Computed values

PET-OMAD-S (machine-learned potential) gives Li2ScAg2 in C2/m a lowest zone-center optical phonon frequency (negative if imaginary) of 103.8 cm⁻¹. DFT (PBE) gives the (110) surface of InSn in P4/mmm (9.4 Å film) an E<sub>surf</sub> of 0.4 J/m2. HSE06@PBE gives zinc-blende indium phosphide in F-43m, #216 a theoretical energy band gap of 1.3 eV. In the lab, it shows a band gap of 1.42 eV (zincblende). vdW-DF-cx gives a freestanding sheet of 2H-WSSe in P6<sub>3</sub>mc, #186 (3 layers) (remark: doubtful) an IP of 4.1 eV. r²SCAN+rVV10 gives Ta<sub>2</sub>CrSi<sub>6</sub>(001) in C222, #21 (6.5 Å film) (remark: doubtful) a D(E) averaged from about 0.2 eV below to about 0.2 eV above E<sub>F</sub> of 0.838 states/eV per atom. MACE-MPA-0 (machine-learned potential) gives the neutral Ga<sub>Al</sub> defect in Ga<sub>5</sub>AlAs<sub>6</sub> in R3, #146 (48-atom cell, from the pure elements) a formation energy of 0.3 eV. DFT (PBEsol) predicts that Si<sub>5</sub>C<sub>3</sub> in Cm, #8 has a D(E) averaged from about 0.2 eV below to about 0.2 eV above E<sub>F</sub> of 0.121 states/eV per atom. DFT (r2SCAN) predicts that TiZrCN in P4mm has a D(E) averaged from about 0.4 eV below to about 0.4 eV above E<sub>F</sub> of 0.240 states/eV per atom. SCAN predicts that wurtzite boron phosphide(10-10) (13.8 Å film) has a theoretical energy band gap of 0.7 eV. Measurements on bulk BP (adamantine, F-43m) find a band gap of 2.0 eV (300 K). DFT (PBE) predicts that ilmenite magnesium metastannate(0001) (18.6 Å film) has an EA of 2.8 eV. DFT (r2SCAN) gives the (10-10) face of tungsten mononitride (WN) in P6<sub>3</sub>mc, #186 (10.0 Å film) a D(E) averaged from about 0.4 eV below to about 0.4 eV above E<sub>F</sub> of 0.565 states/eV per atom. DFT (PBEsol) gives the Se<sub>Sb</sub> defect (site 1 of 5) in In<sub>4</sub>Al<sub>2</sub>PSb<sub>5</sub> in P3m1, #156 (1 in 15) (remark: doubtful) a total spin moment per cell of 0.386 Bohr magnetons and a highest spin moment of any atom of 0.026 Bohr magnetons. DFT (PBEsol) gives Mg2ZnO3 in I4/mmm (under +0.75% of biaxial strain in the (001) plane) a unit-cell edge length a of 3.019 Å and a lattice constant c of 12.60 Å. PET-OMat-S (machine-learned potential) gives the (010) surface of TiTaAl4 in Amm2 (3.9 Å film) an E<sub>surf</sub> of 1.7 J/m2. DFT (r2SCAN) predicts that the neutral V<sub>Al</sub> defect (next to 6 Al and 6 Ti) in Ti<sub>3</sub>Ta<sub>3</sub>Al<sub>2</sub>C<sub>4</sub> in P3m1, #156 (48-atom cell) has an average outward relaxation of the first-neighbor shell around the defect of -0.005 Å and a maximum host-atom displacement Δr<sub>max</sub> of 0.077 Å. DFT (PBEsol) predicts that the (11-20) face of praseodymium oxyselenide (Pr<sub>2</sub>O<sub>2</sub>Se) in P-3m1, #164 (3.9 Å film) has a D(E) averaged from about 0.2 eV below to about 0.2 eV above E<sub>F</sub> of 2.490 states/eV per atom, a spin polarisation of the electronic states near the Fermi level of 100 % and a highest spin moment of any atom of 1.813 Bohr magnetons. DFT (PBEsol) predicts that rock-salt HfN in Fm-3m has a D(E) averaged from about 0.4 eV below to about 0.4 eV above E<sub>F</sub> of 0.289 states/eV per atom, a Voigt–Reuss–Hill shear modulus of 168.8 GPa, a Young's modulus (Voigt–Reuss–Hill average) of 423.6 GPa, a second-order elastic constant C<sub>11</sub> of 639.8 GPa, a second-order elastic constant C<sub>12</sub> of 111.4 GPa and a second-order elastic constant C<sub>44</sub> of 124.1 GPa. In experiments on HfN (Fm-3m), the shear modulus is 174 GPa (rock salt), the Young's modulus is 464 GPa (NaCl type), the C11 is 679 GPa (rock salt), the C12 is 119 GPa (rock salt) and the C44 is 150 GPa (rock salt). SevenNet-0 (machine-learned potential) gives YCuAs<sub>2</sub>(100) in P4/nmm, #129 (3.9 Å film) an E<sub>surf</sub> of 0.8 J/m2. DFT (PBE) predicts that Lu<sub>2</sub>AlGaO<sub>6</sub> in R3, #146 has a mean atomic volume of 11 Å³/atom. DFT (PBE) gives the Al<sub>Si</sub> defect (site 4 of 4) in Hf<sub>2</sub>TiMoSi<sub>4</sub> in Pm, #6 (1 in 16) a unit-cell edge length a of 5.112 Å, a unit cell dimension b of 3.756 Å, a lattice constant c of 6.663 Å, a mean distance between the dopant and its 9 nearest neighbours of 2.676 Å and a relative change in volume per atom of 0.672 %. hybrid DFT (HSE06) gives Pb<sub>2</sub>TeS in R-3m, #166 (under -1.5% of biaxial strain in the (0001) plane ({111} on the underlying cubic axes)) a theoretical max. energy gap near E<sub>F</sub> of 0.995 eV and a theoretical gap between the highest occupied and lowest unoccupied levels of 0.995 eV. PBE+D3 predicts that monoclinic gallium(III) oxide(100) (18.2 Å film) has an IP of 7.0 eV. DFT (LDA) predicts that the I<sub>Te</sub> defect (next to 6 Ge) in Ge<sub>2</sub>SbAlTe<sub>5</sub> in P3m1, #156 (1 in 20) (remark: doubtful) has a total spin moment per cell of 0.004 Bohr magnetons and a highest spin moment of any atom of 0.000 Bohr magnetons. revTPSS gives the Zr<sub>Nb</sub> defect in VTaNbC<sub>3</sub> in P3m1, #156 (1 in 4) (remark: doubtful: the cells may differ in a second way, such as a distortion that only some of them made, so their differences needn't come from the stated change) a D(E) averaged from about 0.4 eV below to about 0.4 eV above E<sub>F</sub> of 0.361 states/eV per atom.